Mg4Cu2SnGe (P-6m2, No. 187)
functional: r2SCAN
average volume per atom: 18.6 Å³/atom

Sc2MgO4 (R3m, No. 160)
functional: SevenNet-l3i5 (machine-learned potential)
average volume per atom: 12.5 Å³/atom

Sr2Al3Ge (P-6m2)
functional: PBEsol
average volume per atom: 26.1 Å³/atom

Zn4S3Se (P-4m2, No. 115), 4 GPa
functional: CHGNet 0.3.0 (machine-learned potential)
average volume per atom: 20.0 Å³/atom

CsTlCaBrI3 (Imm2, No. 44)
functional: TPSS
average volume per atom: 47.0 Å³/atom

GaAl3BP5 (R3m, No. 160)
functional: PBEsol
average volume per atom: 18.6 Å³/atom

hexagonal WC
functional: optPBE-vdW
average volume per atom: 10.7 Å³/atom
experiment: volume 10.38 Å³/atom (300 K, diffraction)

MgPbSSe (P-6m2)
functional: LDA
average volume per atom: 22.3 Å³/atom